DFT results

Q: What does DFT (PBE) give for PbSi2Ge3 [I-4m2]?
A: The unit-cell edge length a is 4.124 Å, the cell length c is 17.84 Å, the ρ_calc is 5.266 g/cm^3, the mean distance to the closest neighbouring atom is 2.505 Å and the shortest interatomic distance is 2.463 Å.

Measurements on MoSSe (P3m1) find an optical gap of 1.68 eV (film, 1 layer, photoluminescence).
Task: estimate the LDA (VWN) result for a sheet of 3R-MoSSe [R3m] (2 layers).
Answer: theoretical E_g 0.88 eV

Q: What does DFT (PBE) give for tin silicide (SnSi) [P6_3mc]?
A: The ρ_calc is 4.364 g/cm^3, the mean distance to the closest neighbouring atom is 2.624 Å, the unit-cell edge length a is 4.277 Å, the cell length c is 7.050 Å, the average nearest-neighbor distance around Si (CN = 4) is 2.627 Å and the average nearest-neighbor distance around Sn (CN = 4) is 2.627 Å.

Measurements on HfO2 (phase not stated) find a density of 10.2 g/cm³.
Q: What does DFT (r2SCAN) give for rutile HfO2?
A: The unit-cell edge length a is 4.816 Å, the cell length c is 3.206 Å, the ρ_calc is 9.398 g/cm^3, the mean distance to the closest neighbouring atom is 2.078 Å and the average nearest-neighbor distance around Hf (CN = 6) is 2.080 Å.

Q: What does DFT (PBEsol) give for a sheet of Bi2InSbTe6?
A: The unit-cell edge length a is 4.291 Å, the b lattice parameter is 7.371 Å and the thickness d from the bottommost to the topmost atom is 7.403 Å.

In the lab, NiFe (P4/mmm) shows a volume of 11.49 Å³/atom (diffraction).
Task: estimate the DFT (PBE) result for the Ni-Fe compound NiFe [R-3m].
Answer: atomic volume 11.3 Å³ per atom

Q: What does DFT (PBEsol) give for a neutral missing Se atom in MgCd2S2Se [Cm] (under -2.4% of biaxial strain in the (11-20) plane (on the ordered crystal's own axes), 24-atom cell, from the pure elements)?
A: The energy of formation is 2.37 eV.

Q: What does PBE+D3(BJ) give for a thin (010)-oriented layer of indium aluminum phosphide (InAl2P3) (about 12 Å thick ({110} on the underlying cubic axes), with As for the outermost P)?
A: The EA is 4.27 eV.